First-principles data

AuBaSb (P6$_{3}$/mmc, no. 194) was studied in r2SCAN+rVV10, where its volume equals 31 Å³/atom. When AuBaSb (P63/mmc) is measured, the volume is 30.23 Å³/atom (diffraction).
La$_{2}$Se$_{3}$ (Pnma, no. 62) was studied in hybrid DFT (HSE06), where its formation energy equals -2.3 eV/atom. Experiment gives La2Se3 (I-43d) a formation enthalpy of -933.5 kJ/mol.
Within DFT (r2SCAN), Ce$_{3}$La$_{2}$P$_{4}$Te (R$\bar{3}$m, no. 166) is found to have a magnetic moment of 0.0 μB/atom.
Mg$_{2}$SiO$_{4}$ (Fddd, no. 70) was studied in DD-r2SCANH, where its calculated band gap equals 8.2 eV. Experimentally, Mg2SiO4 (forsterite, Pnma) has a band gap of 8.8 eV (298 K, approximate value).